Cs₂RbWO₃F₃ [R3] | DFT-HSE06 | calculated E_gap: 6.1 eV
ZrNi6Al [P4/mmm], +1.5% biaxial strain in the (110) plane | DFT-HSE06 | calculated E_gap: 0.0 eV
RbAuC₂ [P4/mmm], -1.5% uniaxial strain along [001] | DFT-r2SCAN | calculated E_gap: 2.1 eV
ZrAgAl [P-6m2], +0.75% uniaxial strain along [0001] | BLYP | calculated E_gap: 0.0 eV
ZnPd₂Cu [Fm-3m], +0.8% biaxial strain in the (110) plane | HSE03 | calculated E_gap: 0.0 eV
CaInAlF₆ [P312] | DFT-r2SCAN | calculated E_gap: 4.4 eV
Mg₂ScZrAu₂Ag₂ [P-4m2] | vdW-DF3-opt1 | calculated E_gap: 0.0 eV
Se [Cmcm] | HSE06+D3(BJ) | calculated E_gap: 1.2 eV [observed: Se (hexagonal selenium, P3121): band gap 1.8 eV (quoted experimental value)]